Formula & Space group & System & Functional & Remark & Result & lab value \\
\hline
ZrTiO4 & I41md & (110) surface, 9.4 Å film & DFT-HSE06 & - & calculated E$_g$^dir 4.703 eV & bulk ZrTiO4 (alloy, Pbcn): band gap 3.65 eV (diffuse reflectance at room temperature) \\
(11$\bar{2}$0) Bi$_2$CaLi$_2$Na$_2$ surface & No. 166 & 4.9 Å thick film & HSE12 & - & calculated E$_g$^dir 0.953 eV & - \\
HfSe$_3$ (hafnium triselenide) & No. 11 & isolated sheet, 3 monolayers & DFT-r2SCAN & - & calculated E$_g$^dir 0.947 eV & - \\
(10$\bar{1}$1) PbCdO$_3$ surface & No. 148 & 9.3 Å thick film & LAK & - & calculated E$_g$^dir 0.735 eV & - \\
(10$\bar{1}$0) InGeBr$_3$ surface & No. 148 & 8.4 Å thick film & DFT-r2SCAN & - & calculated E$_g$^dir 2.616 eV & - \\
MoSSe & No. 51 & isolated sheet, number of layers: 1 & rev-vdW-DF2 & - & calculated E$_g$^dir 1.564 eV & - \\
(100) gamma-tellurium dioxide surface & - & 8.6 Å thick film & DFT-HSE06 & - & calculated E$_g$^dir 3.788 eV & bulk TeO2 (alpha-TeO2 (paratellurite), P41212): smallest direct gap 3.79 eV (powder, diffuse reflectance spectroscopy) \\
(100) ordered Rb$_{0.5}$K$_{0.5}$SbS$_2$ surface & No. 5 & 11.4 Å thick film & DFT-HSE06 & - & calculated E$_g$^dir 2.458 eV & - \\
(010) HgCsFCl$_2$ surface & No. 11 & 4.5 Å thick film & optB88-vdW & doubtful: the cells may differ in a second way, such as a distortion that only some of them made, so their differences needn't come from the stated change & calculated E$_g$^dir 3.473 eV & - \\
SrWO$_4$ (strontium tungstate) & No. 36 & (010) slab, 14.5 Å thick film & optB88-vdW & - & calculated E$_g$^dir 2.640 eV & - \\
ordered CdSe$_{0.8}$Te$_{0.2}$ & No. 82 & - & DFT-PBEsol & - & calculated E$_g$^dir 0.483 eV & CdSe0.8Te0.2 (alloy, P63mc): band gap 1.56 eV (film, optical absorption) \\
(100) ordered In$_{0.2}$Ga$_{0.8}$As$_{0.8}$Sb$_{0.2}$ surface & No. 44 & 8.3 Å thick film & HSE12 & - & calculated E$_g$^dir 1.630 eV & - \\
orthorhombic palladium disulfide & - & isolated sheet, number of layers: 1 & r²SCAN+rVV10 & - & calculated E$_g$^dir 1.879 eV & - \\
(11$\bar{2}$0) wurtzite aluminum phosphide surface & No. 186 & 3.9 Å thick film & DFT (LDA) & - & calculated E$_g$^dir 2.375 eV & bulk AlP (F-43m): smallest direct gap 3.62 eV \\
(010) Ga$_2$InAs$_2$Sb surface & No. 8 & 10.5 Å thick film & DFT-HSE06 & - & calculated E$_g$^dir 1.476 eV & - \\
ordered Sr$_{0.5}$Ca$_{0.5}$I$_2$ & No. 10 & isolated sheet, 2 monolayers & HSE06+D3 & - & calculated E$_g$^dir 5.015 eV; hole effective mass (harmonic mean over directions) 3.315 m0 & - \\
(110) ordered Ga$_{0.5}$In$_{0.5}$As surface & No. 26 & 10.7 Å thick film & sX-LDA & - & calculated E$_g$^dir 1.140 eV & bulk Ga0.5In0.5As (alloy, F-43m): band gap 0.75 eV \\
ordered HfS$_{1.5}$Se$_{0.5}$ & No. 11 & isolated sheet, number of layers: 1 & DFT (LDA) & - & calculated E$_g$^dir 0.863 eV & - \\
InSbSe & No. 6 & isolated sheet, number of layers: 1 & r²SCAN+rVV10 & - & calculated E$_g$^dir 1.969 eV & - \\
SnBr$_2$ (tin(II) bromide) & No. 164 & isolated sheet, number of layers: 1 & DFT-HSE06 & - & calculated E$_g$^dir 3.478 eV & bulk SnBr2 (Pnma): band gap 3.5 eV (single crystal, 300 K, optical absorption) \\
Sr$_3$AsSb & No. 59 & - & DFT-HSE06 & - & calculated E$_g$^dir 1.459 eV & - \\
NaRb$_2$P & No. 194 & - & BLYP & - & calculated E$_g$^dir 0.224 eV & - \\
CuSnSbSe3 & P21/m & (110) surface, 10.7 Å film & DFT-PBEsol & - & calculated E$_g$^dir 0.707 eV & - \\
SrTa$_2$O$_6$ (strontium metatantalate) & No. 162 & (10$\bar{1}$1) slab, 10.4 Å thick film & HSEsol+SOC & - & calculated E$_g$^dir 6.004 eV & bulk SrTa2O6 (orthorhombic, Pnma): band gap 4.4 eV \\